Computed values

Task: estimate the PBE+D3(BJ) result for SnPtS4 in P3m1.
Answer: elastic constant C33 33.12 GPa, elastic constant C44 12.59 GPa and Poisson's ratio (Hill average) 0.246

Task: estimate the DFT (PBE) result for TiCu in P6_3/mmc.
Answer: elastic constant C33 162.7 GPa, elastic constant C44 32.06 GPa and largest spin moment on one atom 0.540 μB

Q: What does DFT (PBEsol) give for Sr6N2PSb in P4/mmm?
A: The elastic constant C33 is 119.3 GPa and the elastic constant C44 is 35.32 GPa.

Q: What does DFT (LDA) give for wurtzite GaP?
A: The elastic constant C33 is 193.4 GPa, the elastic constant C44 is 44.26 GPa, the Poisson's ratio (Hill average) is 0.240, the Vickers hardness (empirical estimate) is 8.179 GPa, the longitudinal speed of sound in a polycrystal is 6.141 km/s and the transverse speed of sound in a polycrystal is 3.590 km/s.
When GaP (F-43m) is measured, the Poisson's ratio is 0.31 (single crystal), the nanoindentation hardness is 10.9 GPa (load 0.01 N), the longitudinal speed of sound is 6.3 km/s and the transverse speed of sound is 3.75 km/s.